First-principles data

Formula, Space group, Functional, Lattice parameter a [Å], c lattice constant [Å], D_calc [g/cc], Nearest-neighbor distance averaged over all atoms [Å], Minimum nearest-neighbour distance [Å], experiment
O3-sodium cobalt oxide, R-3m, PBEsol, 2.890, 15.37, 5.107, 2.022, 1.925, "a = 2.889, c = 15.609 Å (O3 three-layer trigonal, single crystal, hexagonal setting, single-crystal diffraction)"